Relaxed structures from a DFT study of ZnTe (F-43m) with In on 3.12% of the Zn sites (5.6×10²⁰ cm⁻³); periodic array of neutral dopants, at the undoped r2SCAN+rVV10 lattice

They can include metastable forms, forms that only their symmetry keeps from distorting, and reference structures, such as a clean host or a free molecule. Many lattices were held, and may come from another functional.

A doped cell (1 In, 32 Te and 31 Zn atoms, net moment 0.9 μB), relaxed in r2SCAN on the undoped crystal's lattice:
64
Lattice="12.1628 0 0 0 12.1628 0 0 0 12.1628" pbc="T T T"
Zn 9.085 3.084 0.013
Zn 6.072 6.074 0.003
Zn 3.091 9.081 0.01
In 12.148 12.146 0.019
Te 7.605 1.521 1.524
Te 4.577 4.578 1.532
Te 10.644 4.567 1.521
Te 1.525 7.601 1.521
Te 7.575 7.576 1.526
Te 4.571 10.643 1.52
Te 1.67 1.67 1.659
Te 10.474 10.476 1.687
Zn 6.082 3.039 3.043
Zn 3.038 6.081 3.047
Zn 9.117 6.081 3.042
Zn 6.083 9.118 3.045
Zn 9.073 0.013 3.101
Zn 12.154 3.084 3.082
Zn 0.014 9.07 3.09
Zn 3.086 12.152 3.077
Te 4.582 1.524 4.581
Te 10.642 1.526 4.566
Te 1.524 4.581 4.585
Te 7.599 4.562 4.56
Te 4.559 7.603 4.561
Te 10.635 7.574 4.585
Te 1.522 10.644 4.56
Te 7.574 10.634 4.591
Zn 0.004 0.004 6.081
Zn 3.047 3.044 6.078
Zn 9.116 3.045 6.082
Zn 6.077 6.081 6.079
Zn 12.157 6.075 6.09
Zn 3.038 9.122 6.078
Zn 9.119 9.115 6.08
Zn 6.073 12.16 6.091
Te 1.526 1.523 7.599
Te 7.581 1.526 7.581
Te 4.561 4.563 7.601
Te 10.63 4.579 7.587
Te 1.523 7.584 7.579
Te 7.601 7.598 7.601
Te 4.577 10.63 7.585
Te 10.642 10.642 7.593
Zn 3.088 0.013 9.082
Zn 6.086 3.046 9.117
Zn 0.017 3.086 9.077
Zn 3.044 6.089 9.114
Zn 9.115 6.081 9.125
Zn 6.085 9.118 9.118
Zn 12.149 9.084 9.076
Zn 9.085 12.154 9.076
Te 10.504 1.666 10.496
Te 1.667 10.499 10.498
Te 4.57 1.524 10.64
Te 1.523 4.571 10.637
Te 7.581 4.58 10.641
Te 4.584 7.581 10.635
Te 10.641 7.601 10.639
Te 7.601 10.643 10.637
Zn 3.087 3.09 12.141
Zn 9.068 9.071 12.146
Zn 6.09 0.003 12.161
Zn 0.001 6.087 12.161
